Computed values

Mg3F2Br4 [I4/mmm] was studied in LDA, where its calculated band gap equals 2.96 eV.
In the lab, unstrained CdS (cubic, F-43m) shows a band gap of 2.41 eV. Within PBEsol, CdS (cadmium sulfide) [P6_3mc] (uniaxial strain ε = -0.75% along [0001]) is found to have a calculated band gap of 1.02 eV.
Measurements on AlAs (zincblende, F-43m) find a band gap of 2.13 eV (300 K). wurtzite aluminum arsenide [P6_3mc] was studied in GW (G0W0 from PBE), where its calculated band gap equals 2.37 eV.
When CdSnO3 (Pnma) is measured, the optical gap is 3.0 eV (at an unstated temperature). Within r2SCAN, orthorhombic cadmium metastannate is found to have a calculated band gap of 1.56 eV.